Simulation summary

PBEsol predicts that YMn3Nb3Ge6 (space group P6mm, #183) (+0.8% biaxial strain in the (0001) plane) has a lattice parameter a of 5.424 Å, a unit-cell edge length c of 8.304 Å, a ρ of 7.599 g/cm^3, a mean nearest-neighbour distance of 2.564 Å, a shortest Nb–neighbor distance in the first coordination shell of 2.712 Å and a longest Nb–X distance (X = first-shell neighbor) of 2.814 Å.
PBE predicts that Co4Ga13P4 (space group F-43m, #216) has a lattice parameter a of 11.07 Å.
PBEsol predicts that vacancy-ordered double perovskite Rb2WCl6 (space group Fm-3m) has a lattice parameter a of 9.816 Å, a ρ of 3.986 g/cm^3, a mean nearest-neighbour distance of 2.607 Å, a shortest Cl–neighbor distance in the first coordination shell of 2.360 Å and a longest Cl–X distance (X = first-shell neighbor) of 2.360 Å. Experiment gives it a = 10 Å (K2PtCl6 type, X-ray powder diffraction).
PBE gives ordered Sn0.25Si0.75S2 (space group C2, #5) a lattice parameter a of 8.157 Å, a lattice constant b of 8.947 Å, a unit-cell edge length c of 8.205 Å, a ρ of 2.548 g/cm^3, a mean nearest-neighbour distance of 2.174 Å and an angle between the a and c axes of the conventional cell of 90.11 deg.
PBE+U predicts that Ba2SrVO5 (space group I4/mcm) has a lattice parameter a of 7.260 Å and a unit-cell edge length c of 11.80 Å.
PBE gives kyanite (Al2SiO5) (space group P-1) a lattice parameter a of 5.654 Å, a lattice constant b of 7.228 Å, a unit-cell edge length c of 7.963 Å, a ρ of 3.513 g/cm^3, a mean nearest-neighbour distance of 1.741 Å and a minimum Al–neighbor distance d_min of 1.841 Å. When it is measured, a = 7.126, b = 7.852, c = 5.572 Å (single crystal, single-crystal X-ray diffraction, on the paper's own axes) and the density is 3.61 g/cm³ (kyanite).
PBEsol predicts that NaLiB2F8 (space group Amm2) (-0.5% biaxial strain in the (010) plane) has a lattice parameter a of 6.556 Å, a lattice constant b of 6.536 Å, a unit-cell edge length c of 6.306 Å, a ρ of 2.502 g/cm^3, a mean nearest-neighbour distance of 1.533 Å and a shortest B–neighbor distance in the first coordination shell of 1.401 Å.
rVV10 predicts that Sn4SSeTe2 (space group Pm) has a lattice parameter a of 4.760 Å, a lattice constant b of 4.335 Å, a unit-cell edge length c of 12.07 Å, a ρ of 5.607 g/cm^3, a mean nearest-neighbour distance of 2.812 Å and an angle between the a and c axes of the conventional cell of 90.37 deg.
PBEsol gives SiO2 (space group P1) (+1% biaxial strain in the (001) plane) a lattice parameter a of 4.999 Å, a lattice constant b of 7.203 Å, a unit-cell edge length c of 7.074 Å, a ρ of 1.896 g/cm^3, a mean nearest-neighbour distance of 1.632 Å and a shortest Si–neighbor distance in the first coordination shell of 1.621 Å. Experimentally, unstrained SiO2 (α-tridymite, triclinic (pseudo-orthorhombic), P1) has a density of 2.281 g/cm³.
PBE gives B2 CoAl (space group Pm-3m) a lattice parameter a of 2.857 Å, a ρ of 6.118 g/cm^3, a mean nearest-neighbour distance of 2.474 Å and a minimum Co–neighbor distance d_min of 2.474 Å. Experiment gives it a = 2.857 Å (CsCl type) and a density of 6.14 g/cm³ (B2, from lattice parameters).
PBE+U gives SrEr2Fe2O7 (space group I4/mmm) a lattice parameter a of 3.876 Å and a unit-cell edge length c of 19.75 Å.
PBE+U gives CsBiV2O7 (space group Pmc21) a lattice parameter a of 11.15 Å, a lattice constant b of 5.289 Å and a unit-cell edge length c of 5.407 Å.
r2SCAN predicts that CdSnO3 (space group C2/m) (-1.2% uniaxial strain along [010]) has a lattice parameter a of 12.10 Å, a lattice constant b of 3.217 Å, a unit-cell edge length c of 7.323 Å, a ρ of 6.797 g/cm^3, a mean nearest-neighbour distance of 2.056 Å and a shortest Sn–neighbor distance in the first coordination shell of 1.988 Å. Experiment gives unstrained CdSnO3 (perovskite type, Pnma) a density of 7.615 g/cm³ (X-ray cell volume).
PBEsol gives Sc4InN5 (space group C2/m) (-0.8% uniaxial strain along [001]) a lattice parameter a of 10.54 Å, a lattice constant b of 3.202 Å, a unit-cell edge length c of 7.738 Å, a ρ of 5.303 g/cm^3, a mean nearest-neighbour distance of 2.208 Å and a shortest In–neighbor distance in the first coordination shell of 2.307 Å.
PBE predicts that K2Ni12As7 (space group P-6, #174) has a lattice parameter a of 9.533 Å and a unit-cell edge length c of 3.835 Å. When it is measured, a = 9.429, c = 3.743 Å (diffraction).
PBEsol predicts that Li2TaNbO6 (space group R-3, #148) has a lattice parameter a of 5.155 Å, a unit-cell edge length c of 13.70 Å, a ρ of 6.064 g/cm^3 and a mean nearest-neighbour distance of 1.979 Å.
PBE predicts that GaIn2BN4 (space group Cm, #8) (at 4 GPa) has a lattice parameter a of 11.87 Å, a lattice constant b of 3.264 Å, a unit-cell edge length c of 5.522 Å, a ρ of 6.330 g/cm^3 and a mean nearest-neighbour distance of 1.798 Å.
PBEsol gives Pb2ZrSnO6 (space group I4mm, #107) a lattice parameter a of 5.818 Å, a unit-cell edge length c of 8.301 Å, a ρ of 8.512 g/cm^3 and a mean nearest-neighbour distance of 2.140 Å.
PBE predicts that SnWO5 (space group Pm, #6) (at 5 GPa) has a lattice parameter a of 3.760 Å, a lattice constant b of 3.753 Å, a unit-cell edge length c of 6.595 Å, a ρ of 6.852 g/cm^3, a mean nearest-neighbour distance of 1.895 Å and a shortest O–neighbor distance in the first coordination shell of 1.795 Å.
PBE gives WMoCuAl5 (space group P4/mmm, #123) a lattice parameter a of 3.775 Å, a unit-cell edge length c of 8.289 Å, a ρ of 6.722 g/cm^3, a mean nearest-neighbour distance of 2.670 Å, a shortest W–neighbor distance in the first coordination shell of 2.670 Å and a longest W–X distance (X = first-shell neighbor) of 2.735 Å.
PBEsol predicts that NaLiMn4S8 (space group F-43m, #216) (at 15 GPa) has a lattice parameter a of 9.431 Å, a ρ of 4.008 g/cm^3, a mean nearest-neighbour distance of 2.218 Å, a shortest S–neighbor distance in the first coordination shell of 2.177 Å, a longest S–X distance (X = first-shell neighbor) of 2.310 Å and a volume strain ε_V of -13.56 %.
PBEsol predicts that PbSiGe2 (space group P3m1, #156) (+2% biaxial strain in the (0001) plane) has a lattice parameter a of 4.224 Å, a unit-cell edge length c of 13.81 Å, a ρ of 5.924 g/cm^3, a mean nearest-neighbour distance of 2.516 Å, a shortest Si–neighbor distance in the first coordination shell of 2.403 Å and a longest Si–X distance (X = first-shell neighbor) of 2.684 Å.
PBE+U predicts that BaCoPO5 (space group C2, #5) has a lattice parameter a of 12.90 Å, a lattice constant b of 7.515 Å, a unit-cell edge length c of 7.387 Å and an angle between the a and c axes of the conventional cell of 90.10 deg.
r2SCAN predicts that CrNbO4 (space group I-4m2) (+3% biaxial strain in the (001) plane) has a lattice parameter a of 4.016 Å, a unit-cell edge length c of 9.213 Å, a ρ of 4.668 g/cm^3, a mean nearest-neighbour distance of 1.972 Å, a shortest Cr–neighbor distance in the first coordination shell of 1.992 Å and a longest Cr–X distance (X = first-shell neighbor) of 2.039 Å.
PBEsol gives Ti2CN (space group P4/mmm, #123) (at 8 GPa) a lattice parameter a of 2.976 Å, a unit-cell edge length c of 4.213 Å, a ρ of 5.418 g/cm^3, a mean nearest-neighbour distance of 2.104 Å, a shortest N–neighbor distance in the first coordination shell of 2.104 Å and a longest N–X distance (X = first-shell neighbor) of 2.107 Å.
PBEsol gives TaVO5 (space group P2/m, #10) a lattice parameter a of 3.821 Å, a lattice constant b of 3.676 Å, a unit-cell edge length c of 12.56 Å, a ρ of 5.905 g/cm^3, a mean nearest-neighbour distance of 1.832 Å and an angle between the a and c axes of the conventional cell of 96.04 deg.
PBE predicts that Y3Si6N11 (space group P4bm, #100) has a lattice parameter a of 9.960 Å, a unit-cell edge length c of 4.888 Å, a ρ of 4.036 g/cm^3, a mean nearest-neighbour distance of 1.822 Å, a shortest N–neighbor distance in the first coordination shell of 1.686 Å and a longest N–X distance (X = first-shell neighbor) of 1.766 Å.
r2SCAN predicts that YScAlN3 (space group Imm2, #44) (+1.2% uniaxial strain along [001]) has a lattice parameter a of 3.149 Å, a lattice constant b of 4.639 Å, a unit-cell edge length c of 9.614 Å, a ρ of 4.797 g/cm^3, a mean nearest-neighbour distance of 2.166 Å and a shortest Y–neighbor distance in the first coordination shell of 2.318 Å.
PBEsol gives SrBiO2I (space group Cmcm, #63) (-1% uniaxial strain along [100]) a lattice parameter a of 5.791 Å, a lattice constant b of 13.46 Å, a unit-cell edge length c of 5.744 Å, a ρ of 6.758 g/cm^3, a mean nearest-neighbour distance of 2.527 Å and a shortest Sr–neighbor distance in the first coordination shell of 2.460 Å. Experiment gives SrBiO2I (Cmcm) a = 5.872, b = 13.534, c = 5.736 Å (diffraction, on the paper's own axes).
LDA predicts that a sheet of GeP (germanium phosphide) has a lattice parameter a of 3.578 Å, a lattice constant b of 20.96 Å, a mean nearest-neighbour distance of 2.324 Å, an out-of-plane distance between the outermost atoms of 4.902 Å, a shortest Ge–neighbor distance in the first coordination shell of 2.317 Å and a longest Ge–X distance (X = first-shell neighbor) of 2.441 Å.
PBE+U gives TlVW2O8 (space group Imma, #74) a lattice parameter a of 7.374 Å, a lattice constant b of 8.304 Å and a unit-cell edge length c of 10.14 Å.
PBEsol predicts that ZrNbN2 (space group P4/mmm, #123) (+2% uniaxial strain along [001]) has a lattice parameter a of 3.146 Å, a unit-cell edge length c of 4.559 Å, a ρ of 7.805 g/cm^3, a mean nearest-neighbour distance of 2.225 Å, a shortest Zr–neighbor distance in the first coordination shell of 2.225 Å and a longest Zr–X distance (X = first-shell neighbor) of 2.280 Å.